Calculated properties

CeNi2P2 [I4/mmm, #139] (+1.6% equibiaxial strain in (100)) was studied in PET-OMat-S (machine-learned potential), where its energy difference ΔE with respect to the unstrained lattice equals 5.166 meV atom⁻¹ and its mean biaxial stress (tension positive) equals 3.525 GPa.
Al2Cd2SeTe4 [P-3m1, #164] was studied in vdW-DF-cx, where its formation energy per atom equals -0.38 eV atom⁻¹.
AlHgY2 [P4/mmm, #123] was studied in r2SCAN, where its lowest ω_opt(Γ) (< 0 if imaginary) equals 81.16 cm⁻¹.
Within N12, thionyl chloride [P21/c, #14] (at 2 GPa) is found to have a computed energy band gap of 3.71 eV.
Au4BiSbSn2 [P2, #3] was studied in rMS-RPBEl (remark: doubtful: it includes the strain energy of another functional's geometry), where its formation energy per atom equals -0.11 eV atom⁻¹.
Cu2FeGaO4 [P-6m2, #187] was studied in BEEF-vdW, where its near-Fermi-level density of states (DOS, window half-width ≈ 0.4 eV) equals 0.383 states/eV per atom, its spin polarization near the Fermi level equals -20.36 % and its maximum spin magnetic moment on a single atom equals 3.856 μB.
C2Cl4N3P [Cmcm, #63] (at 1 GPa) was studied in r²SCAN+D3(BJ), where its atomic volume equals 18.1 Å³/atom.
Within PBEsol, BrCsFeI2 [C2/m, #12] (spin spiral, turn angle 120°) is found to have a computed energy band gap of 0.18 eV.
Within PET-MAD-S 1.6 (machine-learned potential), CaInLaLi [P-43m, #215] is found to have a formation energy per atom of -0.38 eV atom⁻¹.
Ge5Ni4V2 [Ibam, #72] (+1% strain applied along the [100] axis) was studied in PET-MAD-S 1.6 (machine-learned potential), where its atomic volume equals 13.8 Å³/atom.
Within r2SCAN, RbKSc2Sb2O [I4mm] is found to have a formation energy per atom of -1.55 eV atom⁻¹.
Sb3Si [R-3m, #166] was studied in WC, where its near-Fermi-level density of states (DOS, window half-width ≈ 0.2 eV) equals 0.383 states/eV per atom.
Within HSE06, BeMg3S4 [I-42m, #121] is found to have a computed lowest direct bandgap of 4.523 eV and a directionally averaged hole effective mass (harmonic mean) of 0.634 m₀.
Mg4Pt3Al [P4/mmm] was studied in LDA, where its computed energy band gap equals 0.00 eV.
Within PBEsol, CaGeSe2 [Fd-3m] is found to have a directionally averaged hole effective mass (harmonic mean) of 0.952 m₀, a polycrystalline shear modulus in the Voigt-Reuss-Hill approximation of 36.40 GPa, an E_Hill of 90.45 GPa, an elastic constant C11 of 145.2 GPa and an elastic constant C12 of 15.16 GPa.
Mn2Cu9Sb [P4/mmm] (at 1.5 GPa) was studied in OFR2, where its magnetization M equals 0.71 μB per atom.
Within OFR2, ordered AlP0.2Sb0.8 [R3m, #160] (+0.5% equibiaxial strain in (0001)) is found to have a computed energy band gap of 0.44 eV.
Within MACE-MPA-0 (machine-learned potential), Co3Ni [P63/mmc, #194] (-2.4% strain applied along the [1-100] axis) is found to have an atomic volume of 10.8 Å³/atom.
CuFSeSr [P4/nmm, #129] was studied in PBEsol, where its incompressibility equals 68 GPa.
Within MACE-MPA-0 (machine-learned potential), Cr8Ni [I4/mmm, #139] is found to have a lowest ω_opt(Γ) (< 0 if imaginary) of 126.7 cm⁻¹.
Experimentally, CO2 (alpha-CO2 (cubic), Pa-3) has a highest zone-centre phonon of 2344 cm⁻¹ (film, 65 K, infrared transmission spectroscopy). Within rVV10, carbon dioxide [Pbcn, #60] (at 1.5 GPa) (remark: without LO-TO splitting) is found to have a highest-frequency Γ mode without LO–TO splitting of 2314 cm⁻¹.
Within PBEsol, Cd2Sn2ZnSe5 [R3m] is found to have an atomic volume of 23.0 Å³/atom.
Fe5Zn [Cmmm, #65] was studied in HSE06, where its computed energy band gap equals 0.00 eV.
In experiments on Co0.25Pt0.75 (Pm-3m), the saturation moment per atom is 0.7 μB. CoPt3 [C2/m, #12] (spin-parallel state) was studied in r2SCAN, where its magnetization M equals 0.76 μB per atom.
Ag2CuSe4Si [I-42m, #121] was studied in SevenNet-0 (machine-learned potential), where its formation energy per atom equals -0.24 eV atom⁻¹.
Experiment gives unstrained La2O3 (Ia-3) a volume of 18.62 Å³/atom (diffraction). Within LAK, hexagonal lanthanum oxide (+1% strain applied along the [11-20] axis) is found to have an atomic volume of 17.0 Å³/atom.
Ba3NiN2O [P4/mmm] was studied in LDA+U, where its maximum spin magnetic moment on a single atom equals 1.334 μB.
Within LDA, FeNbO3 [R-3c, #167] (remark: doubtful: it includes the strain energy of another functional's geometry) is found to have a formation energy per atom of -2.10 eV atom⁻¹.
In the lab, C34H22S4 (C2/m) at ambient pressure shows a volume of 11.16 Å³/atom (150 K, diffraction). Within rVV10, C34H22S4 [C2/m, #12] (at 1 GPa) is found to have an atomic volume of 10.2 Å³/atom.
FeMn2Ni8Pt [Cm, #8] (biaxially strained by +1.6% in the (100) plane, cell otherwise fixed) was studied in PBEsol, where its near-Fermi-level density of states (DOS, window half-width ≈ 0.4 eV) equals 0.914 states/eV per atom, its spin polarization near the Fermi level equals -9.84 %, its maximum spin magnetic moment on a single atom equals 3.312 μB, its energy difference ΔE with respect to the unstrained lattice equals 8.665 meV atom⁻¹ and its mean biaxial stress (tension positive) equals 7.493 GPa.
Experimentally, CdO (Fm-3m) has a volume of 12.94 Å³/atom (diffraction). cadmium oxide [P3m1, #156] was studied in SevenNet-0 (machine-learned potential), where its atomic volume equals 17.0 Å³/atom.
C5Si4V [R3m, #160] was studied in EV93, where its near-Fermi-level density of states (DOS, window half-width ≈ 0.2 eV) equals 0.166 states/eV per atom, its spin polarization near the Fermi level equals 0.24 % and its maximum spin magnetic moment on a single atom equals 0.683 μB.